Zn2GeS4 (I-42m) was studied in HSEsol (remark: without LO-TO splitting), where its highest phonon wavenumber at q = 0 (without LO–TO splitting) equals 410 1/cm.
Zr3GeO8 (I-42m) (temperature: 300, grain: 1) was studied in DFT (r2SCAN), where its largest principal value of the r2SCAN BTE lattice thermal conductivity tensor at room temperature equals 4.93 W/m-K, its Tr(κ_L)/3 of the isotopically pure material at room temperature (BTE, r2SCAN functional) equals 4.64 W/m-K, its four-phonon scattering fraction for heat-carrying modes at room temperature from the Boltzmann transport equation with r2SCAN equals 7.6 %, its phonon mean free path at which the normalized cumulative κ_L reaches 0.5 (BTE with r2SCAN, T = 300 K) equals 10.2 nm, its lattice contribution to the thermal conductivity along a at room temperature (Boltzmann transport, r2SCAN functional) equals 4.93 W/m-K and its phonon thermal conductivity along b at room temperature from r²SCAN Boltzmann transport calculations equals 4.93 W/m-K.
Ga2VO4 (Imma) was studied in hybrid DFT (HSE06) (remark: without scattering by spins), where its κ_lat (a axis, 300 K, HSE06 BTE) equals 24.74 W/m-K, its HSE06 phonon thermal conductivity in the b direction at room temperature from Boltzmann transport theory equals 24.82 W/m-K, its c-axis lattice thermal conductivity at room temperature from the Boltzmann transport equation with HSE06 equals 26.23 W/m-K, its isotopically pure mean κ_L at room temperature (HSE06, BTE) equals 25.47 W/m-K and its HSE06 BTE lattice thermal conductivity κ_L in the best-conducting direction at room temperature equals 26.23 W/m-K.
Within DFT (r2SCAN), CaGeN (C2/m) is found to have a calculated energy gap of 0.07 eV.
Within DFT (r2SCAN), MnGa2Se4 (I-4) (remark: without LO-TO splitting) is found to have a highest phonon wavenumber at q = 0 (without LO–TO splitting) of 247 1/cm. Experiment gives it a highest zone-centre phonon of 255.3 cm⁻¹ (single crystal, 295 K, polarised Raman).
Within DFT (r2SCAN), the (10-10) surface of Nb2Co3Ga (P63/mmc) is found to have a specific surface energy of 2.54 J m⁻².
Within phonons alone in r2SCAN, at 300 K, YHf3Ir2 (Fmm2) is found to have an electron λ_mfp (300 K, r2SCAN) of 3.4 nm.
Within derived from first-order quasi-harmonic phonons in HSE06 (with r2SCAN's k-mesh correction), LiAlTe2 (I-42d) is found to have a HSE06 mismatch in average coefficient of linear thermal expansion at room temperature against a target of 17 × 10⁻⁶/K of 5.82 ppm/°C.
Within DFT (r2SCAN), wurtz-stannite Ag2CdSiS4 is found to have a cell volume per atom of 22.2 Å³ per atom.
In2AlN3 (Cmc2_1) was studied in r2SCAN+rVV10, where its magnetic moment per atom equals 0.00 Bohr magnetons per atom.
Within DFT (r2SCAN), Sc5N4 (R-3m) is found to have a formation energy of -1.94 eV per atom.
Within phonons alone in r2SCAN, at 300 K, Mg5In2 (Ibam) is found to have an electron λ_mfp (300 K, r2SCAN) of 10.9 nm.
Within r2SCAN+U, of the electrons alone, at long wavelengths, Ba3MoO6 (P2_1/c) is found to have a birefringence Δn of 0.022 and an index of refraction of 2.104.
Within Boltzmann equation in r2SCAN, Ba2La2MgZr3O12 (P1) is found to have a Wigner coherence term as a fraction of the total lattice thermal conductivity at room temperature (r2SCAN, Boltzmann transport) of 27.05 %, a ratio of maximum to minimum directional lattice thermal conductivity at room temperature from the Boltzmann transport equation with the r2SCAN functional of 1.10, a lowest principal lattice thermal conductivity at room temperature from the phonon Boltzmann equation with r2SCAN force constants of 2.11 W/m-K, a mean ratio of phonon line width to phonon frequency at room temperature (DFT-BTE, r2SCAN) of 3.78 % and a r2SCAN direction-averaged lattice thermal conductivity κ_L at room temperature of 2.19 W/m-K.
Dy2GeI2 (R-3m) was studied in r2SCAN, without spin-orbit coupling, where its CBM effective mass equals 0.32 m_e.
TlPd2Se3 (P-3m1) was studied in Boltzmann equation in r2SCAN, where its r2SCAN coherence fraction κ_C/(κ_P + κ_C) at room temperature equals 7.80 %, its ratio of maximum to minimum directional lattice thermal conductivity at room temperature from the Boltzmann transport equation with the r2SCAN functional equals 5.52, its lowest principal lattice thermal conductivity at room temperature from the phonon Boltzmann equation with r2SCAN force constants equals 0.36 W/m-K, its mean relative phonon linewidth at room temperature (r2SCAN) equals 2.0 % and its κ_l,avg (300 K, phonon BTE, r2SCAN) equals 1.44 W/m-K.
Within derived from AMSET without the carriers' screening of phonons (r2SCAN's bands fitted to HSE06's, with spin-orbit coupling), and from the phonons' Boltzmann equation (r2SCAN), wurtz-stannite Cu2HgSiS4 is found to have a ZT_max (p-type, T = 600 K, κ_ph scaled from 300 K) of 0.53.
Y4PtIn (F-43m) was studied in DFT (r2SCAN), where its magnetic moment per atom equals 0.00 Bohr magnetons per atom.
Zn3Al2Se6 (R3) was studied in TASK, where its calculated difference between the minimum direct gap and the fundamental gap with the TASK functional equals 0.01 eV.
Within DFT (r2SCAN), YCoO3 (yttrium cobaltite) (Pnma) (remark: with a line 95% as strong at 422 cm⁻¹) is found to have a ν of the most intense IR absorption of 582 1/cm.
Zn2SiSe4 (I-42m) was studied in derived from AMSET without the carriers' screening of phonons (r2SCAN's bands fitted to HSE06's, with spin-orbit coupling), and from the phonons' Boltzmann equation (r2SCAN+rVV10), where its ZT_max (p-type, T = 600 K, κ_ph scaled from 300 K) equals 0.214.
RbSnS3 (P-1) was studied in r2SCAN+rVV10, where its incompressibility equals 21 GPa.
Within DFT (r2SCAN), Mg4Ga2N (I41/amd) is found to have an incompressibility of 74 GPa.
Zn3BeTe4 (P-43m) (temperature: 300, grain: 20) was studied in DFT-PBEsol, where its phonon contribution to the thermal conductivity along c at room temperature (Peierls–Boltzmann equation, GGA-PBEsol) equals 16.45 W/m-K.